Compound & Symmetry & Case & Method & Remark & Result & experiment \\
\hline
monoclinic SnPb$_4$S$_2$Se$_3$(010) surface & Cm, monoclinic & thickness t = 4.2 Å & r²SCAN & - & ionization potential 4.78 eV & - \\
cubic hafnium pyrovanadate (HfV$_2$O$_7$) & Pa$\bar{3}$, cubic & - & r2SCAN+D3(BJ)-ATM & - & formation energy -2.90 eV/atom & - \\
orthorhombic Cd$_2$SSe(100) surface & Pmmn, orthorhombic & thickness t = 3.9 Å & HSE06 & - & computed band gap 1.86 eV & - \\
monoclinic Cd$_3$Hg$_2$ZnTe$_6$ (cadmium mercury zinc telluride) & Pm, monoclinic & - & r²SCAN & - & lattice constant a 7.942 Å; lattice constant b 4.586 Å; lattice constant c 11.25 Å & - \\
monoclinic intermetallic FeIr$_2$(100) surface & C2/m, monoclinic & thickness t = 9.3 Å & r²SCAN & not the ground state & density of states within about 0.2 eV of the Fermi level 0.989 states/eV per atom; spin polarisation near the Fermi level -2.08 %; largest spin moment on one atom 3.205 μB & - \\
rhombohedral Au$_2$SnSb (gold tin antimonide) & R$\bar{3}$m, rhombohedral & (11$\bar{2}$0) slab, thickness t = 6.1 Å & LDA & - & density of states within about 0.2 eV of the Fermi level 0.524 states/eV per atom & - \\
tetragonal intermetallic YbCoIn$_5$ & P4/mmm, tetragonal & neutral missing indium atom (11-fold site), cell size N$_{atoms}$ = 28 & TM & doubtful & density of states within about 0.4 eV of the Fermi level 0.539 states/eV per atom & - \\
wurtzite cadmium telluride(10$\bar{1}$0) surface & - & thickness t = 4.0 Å & PET-OMat-S (machine-learned potential) & - & surface energy 0.16 J/m2 & - \\
M-yttrium tantalate & - & carbon incorporated on the oxygen sublattice (3-fold site), 3.12% C-doped & HSEsol & - & computed widest gap near the Fermi level 2.453 eV; computed gap between filled and empty levels 2.453 eV; net spin moment of the cell 2 μB; largest spin moment on one atom 1.030 μB & undoped YTaO4 (C2/c): band gap 5.0 eV (transmittance) \\
orthorhombic Al$_4$Ga$_4$P$_5$As$_3$ & Pmm2, orthorhombic & - & optPBE-vdW & - & computed widest gap near the Fermi level 1.415 eV; computed gap between filled and empty levels 1.415 eV & - \\
rhombohedral Ti$_4$MoC$_5$ (titanium molybdenum carbide) & R$\bar{3}$m, rhombohedral & scandium incorporated on the titanium sublattice (site 1 of 2), site fraction 1/16 & HSE06 & - & density of states within about 0.4 eV of the Fermi level 0.159 states/eV per atom & - \\
trigonal Zr$_2$Hf$_3$S$_6$Se$_4$ & P3m1, trigonal & neutral missing zirconium atom (next to 6 S), cell size N$_{atoms}$ = 45 & r2SCAN+D3(BJ) & - & mean outward shift of the defect site's first shell of neighbours -0.223 Å; largest shift of a host atom 1.032 Å & - \\